Calculated properties

We ran RPBE on Ta2S5 (tantalum sulfide) in C2/m, no. 12 (remark: without LO-TO splitting) and found that its highest-frequency Γ mode without LO–TO splitting is 490 cm-1.
When Na3V6N11 in P4bm (-3% uniaxial strain along [100], other dimensions held) is calculated with DFT (PBEsol), the hole conductivity effective mass (directional harmonic mean) is 1.595 m_e, the E_strain is 3.884 meV per atom and the uniaxial stress σ (positive in tension) is -2.963 GPa.
We ran GW (G0W0 from PBE) on ScAlGa2N4 in Pm (+5.4% shear strain between [001] and [100]) and found that its calculated direct gap Eg,dir is 3.877 eV.
When K2PbAs2 (potassium lead arsenide) in Ibam, no. 72 (at the lattice parameters of K2GeAs2) is calculated with DFT (PBE) (remark: without LO-TO splitting), the highest-frequency Γ mode without LO–TO splitting is 207 cm-1.
We ran PET-OMat-S (machine-learned potential) on B20 RuSi (remark: without LO-TO splitting) and found that its highest-frequency Γ mode without LO–TO splitting is 430 cm-1.
We ran DFT (PBE) on Ba2TiMoO6 (barium titanium molybdenum oxide) in P4/mmm, no. 123 (-1.5% biaxial strain parallel to (001)) and found that its average volume per atom is 13 Å3/atom.
When Sb2S in Cmce, no. 64 (under an applied pressure of 6 GPa) is calculated with DFT (PBEsol), the first-shell Sb bond distance (max.) is 3.110 angstrom and the relative change in volume ΔV/V0 is -9.863 %.
We ran LAK on a sheet of InSbSeTe2 (remark: doubtful) and found that its ionization potential is 5.6 eV.
When Li3Hg in Fm-3m (-0.8% biaxial strain in the (110) plane) is calculated with DFT (PBEsol), the near-Fermi-level density of states (DOS, window half-width ≈ 0.2 eV) is 0.409 states/eV per atom, the Fermi velocity averaged over the Fermi surface is 8.019 10⁵ m/s, the E_strain is 0.414 meV per atom and the half-trace of the in-plane stress tensor (compression negative) is -0.454 GPa.
We ran DFT (r2SCAN) on intermetallic ThAu2Al2 in P4/nmm, no. 129 ((110) plane strained biaxially by +1.5%, remaining dimensions unchanged) and found that its near-Fermi-level density of states (DOS, window half-width ≈ 0.2 eV) is 0.372 states/eV per atom, its E_strain is 7.753 meV per atom and its half-trace of the in-plane stress tensor (compression negative) is 3.969 GPa.
Experimentally, CdTe (F-43m) has a shear modulus of 14 GPa (polycrystal, 298 K), a Young's modulus of 37.3 GPa, a C11 of 53.51 GPa (zincblende, 298 K), a C12 of 36.8 GPa (cubic, single crystal) and a C44 of 20.4 GPa (cubic). We ran DFT (PBE) on sphalerite-type CdTe and found that its modulus of rigidity (Hill average) is 13.49 GPa, its Young's modulus (Voigt–Reuss–Hill average) is 35.90 GPa, its stiffness matrix element C11 is 46.46 GPa, its stiffness matrix element C12 is 29.96 GPa and its stiffness matrix element C44 is 18.74 GPa.
We ran DFT (PBE) on Hf2SeSCl4 in P4/mmm, no. 123 and found that its average volume per atom is 32 Å3/atom.
When rock-salt ZrB in Fm-3m is calculated with DFT (PBE), the near-Fermi-level density of states (DOS, window half-width ≈ 0.2 eV) is 0.594 states/eV per atom, the Fermi velocity averaged over the Fermi surface is 6.364 10⁵ m/s, the modulus of rigidity (Hill average) is 83.34 GPa, the Young's modulus (Voigt–Reuss–Hill average) is 213.1 GPa, the stiffness matrix element C11 is 360.6 GPa and the stiffness matrix element C12 is 60.59 GPa.
We ran PET-OMat-S (machine-learned potential) on K4Au6S5 in P31m and found that its modulus of rigidity (Hill average) is 1.99 GPa, its Young's modulus (Voigt–Reuss–Hill average) is 5.53 GPa, its stiffness matrix element C11 is 13.07 GPa, its stiffness matrix element C12 is 8.97 GPa, its stiffness matrix element C13 is 6.06 GPa and its stiffness matrix element C33 is 8.74 GPa.
We ran BLYP on TiPdPt2Si3Ge in Pm (-1.5% uniaxial strain along [001]) and found that its near-Fermi-level density of states (DOS, window half-width ≈ 0.2 eV) is 0.501 states/eV per atom.
Experimentally, unstrained MnPtGa (P63/mmc) has a = 4.334, c = 5.583 Å (single crystal, 300 K, single-crystal X-ray diffraction). When intermetallic MnPtGa in P6_3/mmc, no. 194 (-1.6% biaxial strain parallel to (0001)) is calculated with DFT (LDA), the a-axis lattice constant is 4.191 angstrom, the lattice parameter c is 5.321 angstrom, the ρ_calc is 13.12 g/cm^3, the avg. NN distance rNN is 2.500 angstrom, the minimum first-shell distance around Mn is 2.661 angstrom and the first-shell Mn bond distance (max.) is 2.761 angstrom.
We ran DFT (PBE) on ordered Si0.5Sn0.5 in Fm-3m, no. 225 (+1.5% biaxial strain parallel to (001)) and found that its average volume per atom is 23 Å3/atom.
We ran DFT (PBE) on GeSc2Se2Te2 in I-4m2 and found that its average volume per atom is 27 Å3/atom.
When a free-standing 2D crystal of SnSb2Te4 is calculated with DFT (r2SCAN) (remark: doubtful: it includes the strain energy of another functional's geometry), the formation energy is -0.1 eV/atom.
We ran DFT (PBE) on TiWO5 in I4mm (remark: doubtful: it includes the strain energy of another functional's geometry) and found that its formation energy is -2.4 eV/atom.
When intermetallic RuFe3Sn4 in R3, no. 146 is calculated with DFT (PBE), the formation energy is 0.1 eV/atom.
When Tl3CrO3 (thallium chromium oxide) in I-43m, no. 217 is calculated with DFT (r2SCAN), the maximum site-projected spin moment is 2.720 Bohr magnetons.
We ran PBE+U on BaSrNiO3 (barium strontium nickel oxide) in C2/c, no. 15 and found that its a-axis lattice constant is 5.707 angstrom, its length of lattice vector b is 11.32 angstrom, its lattice parameter c is 12.27 angstrom and its lattice parameter β (conventional cell) is 94.80 degrees.
We ran DFT (r2SCAN) on Ge5SnN8 in Pm (+0.5% biaxial strain in the (100) plane) and found that its average volume per atom is 13 Å3/atom.